First-principles data

cubic PtNi7 (Fm-3m)
functional: r2SCAN
pressure coefficient of the highest-frequency mode: 3.2 cm-1/GPa
Grüneisen parameter of the highest-frequency mode: 2.32
lowest mode gamma of vibrations at 50 cm-1 or higher: 1.4
bulk modulus B: 214 GPa

cubic OsZr (Pm-3m)
functional: r2SCAN
pressure coefficient of the highest-frequency mode: 2.0 cm-1/GPa
Grüneisen parameter of the highest-frequency mode: 2.39
lowest mode gamma of vibrations at 50 cm-1 or higher: 2.39
bulk modulus B: 218 GPa

CsLuS2 (R-3m)
functional: r²SCAN+rVV10
pressure coefficient of the highest-frequency mode: 6.1 cm-1/GPa
Grüneisen parameter of the highest-frequency mode: 1.05
lowest mode gamma of vibrations at 50 cm-1 or higher: 1.05
bulk modulus B: 50 GPa

tetragonal CoYC (P42/mmc)
functional: r2SCAN
pressure coefficient of the highest-frequency mode: 8.7 cm-1/GPa
Grüneisen parameter of the highest-frequency mode: 1.46
lowest mode gamma of vibrations at 50 cm-1 or higher: 0.6
bulk modulus B: 134 GPa

hexagonal BaGaBO3F2 (P63/m)
functional: r2SCAN
pressure coefficient of the highest-frequency mode: 5.5 cm-1/GPa
Grüneisen parameter of the highest-frequency mode: 0.31
lowest mode gamma of vibrations at 50 cm-1 or higher: -0.24
bulk modulus B: 72 GPa

rhombohedral Te4O9 (R-3)
functional: r²SCAN+rVV10
pressure coefficient of the highest-frequency mode: 5.4 cm-1/GPa
Grüneisen parameter of the highest-frequency mode: 0.30
lowest mode gamma of vibrations at 50 cm-1 or higher: 0.09
bulk modulus B: 44 GPa

C54 TiSi2 (Fddd)
functional: r2SCAN
pressure coefficient of the highest-frequency mode: 4.8 cm-1/GPa
Grüneisen parameter of the highest-frequency mode: 1.57
lowest mode gamma of vibrations at 50 cm-1 or higher: 0.74
bulk modulus B: 147 GPa
measured: bulk modulus 148.9 GPa (single crystal, Hill average of Nakamura's measured elastic constants)

tetragonal ScGdSi (I4/mmm)
functional: r2SCAN
pressure coefficient of the highest-frequency mode: 5.3 cm-1/GPa
Grüneisen parameter of the highest-frequency mode: 1.42
lowest mode gamma of vibrations at 50 cm-1 or higher: 0.8
bulk modulus B: 75 GPa

tetragonal In5Ru4La9 (I4/mmm)
functional: r2SCAN
pressure coefficient of the highest-frequency mode: 1.7 cm-1/GPa
Grüneisen parameter of the highest-frequency mode: 0.52
lowest mode gamma of vibrations at 50 cm-1 or higher: 0.2
bulk modulus B: 54 GPa

rhombohedral CaMg3C4O12 (R32)
functional: r2SCAN
pressure coefficient of the highest-frequency mode: 5.2 cm-1/GPa
Grüneisen parameter of the highest-frequency mode: 0.36
lowest mode gamma of vibrations at 50 cm-1 or higher: -6.3
bulk modulus B: 105 GPa

tetragonal AlGaMgTe4 (I-4)
functional: r²SCAN+rVV10
pressure coefficient of the highest-frequency mode: 6.5 cm-1/GPa
Grüneisen parameter of the highest-frequency mode: 0.65
lowest mode gamma of vibrations at 50 cm-1 or higher: -0.2
bulk modulus B: 32 GPa

monoclinic CaSr5O6 (C2/m)
functional: r2SCAN
pressure coefficient of the highest-frequency mode: 5.2 cm-1/GPa
Grüneisen parameter of the highest-frequency mode: 1.13
lowest mode gamma of vibrations at 50 cm-1 or higher: 1.02
bulk modulus B: 96 GPa

CsCl-type PdCa
functional: r2SCAN
pressure coefficient of the highest-frequency mode: 5.0 cm-1/GPa
Grüneisen parameter of the highest-frequency mode: 2.00
lowest mode gamma of vibrations at 50 cm-1 or higher: 2.0
bulk modulus B: 61 GPa

benitoite-type BaSi4O9
functional: r2SCAN
pressure coefficient of the highest-frequency mode: 7.0 cm-1/GPa
Grüneisen parameter of the highest-frequency mode: 0.87
lowest mode gamma of vibrations at 50 cm-1 or higher: -2.5
bulk modulus B: 146 GPa

tetragonal TlPd5As (P4/mmm)
functional: r2SCAN
pressure coefficient of the highest-frequency mode: 3.7 cm-1/GPa
Grüneisen parameter of the highest-frequency mode: 2.50
lowest mode gamma of vibrations at 50 cm-1 or higher: 2.09
bulk modulus B: 152 GPa

MAB phase AlMn2B2 (Cmmm)
functional: r2SCAN
pressure coefficient of the highest-frequency mode: 2.7 cm-1/GPa
Grüneisen parameter of the highest-frequency mode: 0.40
lowest mode gamma of vibrations at 50 cm-1 or higher: 0.4
bulk modulus B: 130 GPa

monoclinic ZnSr2TeO6 (C2/m)
functional: r2SCAN
pressure coefficient of the highest-frequency mode: 6.8 cm-1/GPa
Grüneisen parameter of the highest-frequency mode: 1.30
lowest mode gamma of vibrations at 50 cm-1 or higher: 0.2
bulk modulus B: 141 GPa

zavaritskite (BiOF) (P4/nmm)
functional: r2SCAN
pressure coefficient of the highest-frequency mode: 3.7 cm-1/GPa
Grüneisen parameter of the highest-frequency mode: 0.69
lowest mode gamma of vibrations at 50 cm-1 or higher: 0.69
bulk modulus B: 101 GPa

orthorhombic CuS2 (Pnnm)
functional: r2SCAN
pressure coefficient of the highest-frequency mode: 3.0 cm-1/GPa
Grüneisen parameter of the highest-frequency mode: 0.50
lowest mode gamma of vibrations at 50 cm-1 or higher: 0.4
bulk modulus B: 85 GPa
measured: CuS2 (Pa-3): bulk modulus 98.8 GPa (powder, X-ray diffraction to 7 GPa)

GeP3 (R-3m)
functional: r²SCAN+rVV10
pressure coefficient of the highest-frequency mode: -0.9 cm-1/GPa
Grüneisen parameter of the highest-frequency mode: -0.11
lowest mode gamma of vibrations at 50 cm-1 or higher: -0.26
bulk modulus B: 53 GPa

BiAsO4 (I41/a)
functional: r2SCAN
pressure coefficient of the highest-frequency mode: 4.5 cm-1/GPa
Grüneisen parameter of the highest-frequency mode: 0.80
lowest mode gamma of vibrations at 50 cm-1 or higher: -0.23
bulk modulus B: 142 GPa

monoclinic TaAlCaO5 (C2/c)
functional: r2SCAN
pressure coefficient of the highest-frequency mode: 5.4 cm-1/GPa
Grüneisen parameter of the highest-frequency mode: 0.64
lowest mode gamma of vibrations at 50 cm-1 or higher: -7.1
bulk modulus B: 112 GPa

CrB-type YSi (Cmcm)
functional: r2SCAN
pressure coefficient of the highest-frequency mode: 6.9 cm-1/GPa
Grüneisen parameter of the highest-frequency mode: 1.91
lowest mode gamma of vibrations at 50 cm-1 or higher: 1.2
bulk modulus B: 93 GPa

PdCoO2 delafossite
functional: r²SCAN+U
pressure coefficient of the highest-frequency mode: 4.3 cm-1/GPa
Grüneisen parameter of the highest-frequency mode: 1.30
lowest mode gamma of vibrations at 50 cm-1 or higher: 0.4
bulk modulus B: 220 GPa
measured: bulk modulus 224 GPa (3-layer polytype, powder, high-pressure XRD to 10 GPa)